In2Ge2O7 [Fd-3m] by r2SCAN meta-GGA => volume 10.5 Å³ per atom; vs experiment: In2Ge2O7 (C2/m): volume = 12.54 Å³/atom (diffraction)